When MgBaH$_{2}$O$_{2}$At$_{2}$ in Cm is calculated with PET-MAD-S 1.6+D3(BJ) (machine-learned potential) (remark: doubtful: it relaxed to a cell whose proportions differ from the given one's by over 8%), the polycrystalline shear modulus in the Voigt-Reuss-Hill approximation is 6.79 GPa, the Hill Young's modulus E$_{H}$ is 18.37 GPa, the VRH Poisson's ratio is 0.353, the v$_{L}$ (polycrystal) is 2.350 km/s, the transverse wave speed c$_{T}$ in a polycrystalline solid is 1.121 km/s and the Debye temperature derived from elastic moduli is 130.8 K.
When ScZn2 in P-62m is calculated with r2SCAN+SOC, the volume is 17 Å^3/atom.
We ran DFT-PBEsol on Pt$_{2}$Mn$_{3}$ in P4/mmm (remark: not the ground state; doubtful) and found that its transverse wave speed c$_{T}$ in a polycrystalline solid is 2.384 km/s and its Debye temperature derived from elastic moduli is 332.3 K.
We ran PET-MAD-S 1.6 (machine-learned potential) on ordered Sc$_{0.6}$Ga$_{0.2}$Al$_{0.2}$N in I4mm (at the lattice parameters of Sc$_{3}$InAlN$_{5}$) (remark: without LO-TO splitting) and found that its maximum zone-center phonon frequency (no LO-TO splitting) is 730 cm-1.
When IrCrS in Cmcm is calculated with HSE06+D3(BJ), the lowest ω$_{opt}$(Γ) (< 0 if imaginary) is 126.4 cm-1.
We ran DFT-PBEsol on Au$_{5}$Mn in Cmmm and found that its compression modulus is 163 GPa.
We ran MACE-MPA-0 (machine-learned potential) on Al$_{3}$CuAu$_{2}$ in P$\bar{3}$m1 and found that its volume is 16 Å^3/atom.
In experiments on TiO2 (P42/mnm), the volume is 10.41 Å³/atom (diffraction). When TiO2(B) in C2/m is calculated with PET-MAD-S 1.6+D3(BJ) (machine-learned potential), the volume is 12 Å^3/atom.
We ran HSE03 on YC in R-3m (on the lattice of YB) (remark: without LO-TO splitting) and found that its maximum zone-center phonon frequency (no LO-TO splitting) is 509 cm-1.
We ran GFN1-xTB (tight binding) on Al$_{2}$Ga$_{4}$P$_{3}$As$_{3}$ in P$\bar{4}$m2 (under uniaxial strain of +1.5% in the [100] direction) and found that its strain energy is 1.271 meV per atom and its axial stress under uniaxial loading (tensile positive) is 1.235 GPa.
When Pt$_{3}$Mo$_{5}$ in Cmmm is calculated with r2SCAN+SOC, the DOS within ~0.2 eV of E$_{F}$ is 0.693 states/eV per atom.
When InHBr in Immm is calculated with WC, the calculated band gap E$_{g}$ is 1.4 eV.
In experiments on unstrained HfSe2 (1T, P-3m1), the smallest direct gap is 2.02 eV (reflectivity). When 1T-hafnium(IV) selenide in P$\bar{3}$m1 ((0001) plane strained biaxially by -0.75%) is calculated with rev-vdW-DF2, the calculated lowest direct bandgap is 1.414 eV.
When D022 niobium trialuminide (-2.4% (110) biaxial strain, out-of-plane dimension fixed) is calculated with DFT-PBEsol, the DOS within ~0.2 eV of E$_{F}$ is 0.153 states/eV per atom, the mean Fermi speed is 2.936 10⁵ m/s, the strain energy is 21.28 meV per atom and the mean in-plane normal stress in the tension-positive convention is -9.617 GPa.
When ordered AlP$_{0.6}$As$_{0.4}$ in Imm2 is calculated with PET-OMAD-S (machine-learned potential), the lowest ω$_{opt}$(Γ) (< 0 if imaginary) is 75.80 cm-1, the Tr(κ$_{L}$)/3 at 300 K is 34.77 W m⁻¹ K⁻¹ and the average lattice thermal conductivity of the isotopically pure crystal at 300 K is 34.77 W m⁻¹ K⁻¹.
We ran MACE-MPA-0 (machine-learned potential) on monoclinic Cu$_{2}$SiS$_{3}$ (shear strain of +5.4% between the [010] and [100] directions) and found that its lowest ω$_{opt}$(Γ) (< 0 if imaginary) is 57.97 cm-1.